Simulation summary

Experimentally, NdGaO3 (Pnma) has a shear modulus of 92.4 GPa (77 K, ultrasonic elastic constants). With r²SCAN, we obtain for orthorhombic neodymium gallate a shear modulus of 90 GPa and a Young's modulus of 232 GPa.
Calculations on Ti₃Zn₂Ga (space group Cmmm, orthorhombic) with GGA-PBEsol yield a shear modulus of 54 GPa and a Young's modulus of 142 GPa.
As measured, Si3N4 (P63/m) has a shear modulus of 122 GPa (β, ceramic, hot-pressed, directional average) and a Young's modulus of 320 GPa (ceramic, hot-pressed, 0% open porosity). Calculations on β-silicon nitride with r²SCAN yield a shear modulus of 131 GPa and a Young's modulus of 336 GPa.
Calculations on Sr6Nb7O21 (space group R-3) with r²SCAN yield a shear modulus of 100 GPa and a Young's modulus of 256 GPa.
With r²SCAN, we obtain for KMgBi (space group P4/nmm, tetragonal) a shear modulus of 14 GPa and a Young's modulus of 36 GPa.
Calculations on GaGe₂As (space group I4̄2d, tetragonal) with r2SCAN+rVV10 yield a shear modulus of 46 GPa and a Young's modulus of 113 GPa.
Calculations on TaZn₂Ga (space group P4/mmm, tetragonal) with r²SCAN yield a shear modulus of 90 GPa and a Young's modulus of 225 GPa.
Calculations on LaSiBO5 (space group P31) with r²SCAN yield a shear modulus of 68 GPa and a Young's modulus of 178 GPa.
Calculations on Ca4GeO6 (space group R-3c) with r²SCAN yield a shear modulus of 71 GPa and a Young's modulus of 178 GPa.
Calculations on PbSb₂Te₄ (space group R3̄m, rhombohedral) with r2SCAN+rVV10 yield a shear modulus of 22 GPa and a Young's modulus of 54 GPa.
With r2SCAN+rVV10, we obtain for magnesium hafnate (space group R3c, rhombohedral) a shear modulus of 98 GPa and a Young's modulus of 248 GPa.
With r²SCAN, we obtain for RuAs₄ (space group C2/m, monoclinic) a shear modulus of 76 GPa and a Young's modulus of 188 GPa.
With r2SCAN+rVV10, we obtain for Ba₂MgS₃ (space group Pnma, orthorhombic) a shear modulus of 27 GPa and a Young's modulus of 69 GPa.
With r²SCAN, we obtain for SrPd3Ga2 (space group P6/mmm) a shear modulus of 53 GPa and a Young's modulus of 137 GPa.
Calculations on BaSrPtZn (space group R3m, rhombohedral) with r²SCAN yield a shear modulus of 9 GPa and a Young's modulus of 23 GPa.
With r²SCAN, we obtain for AgZnGaSe₃ (space group Cc, monoclinic) a shear modulus of 22 GPa and a Young's modulus of 58 GPa.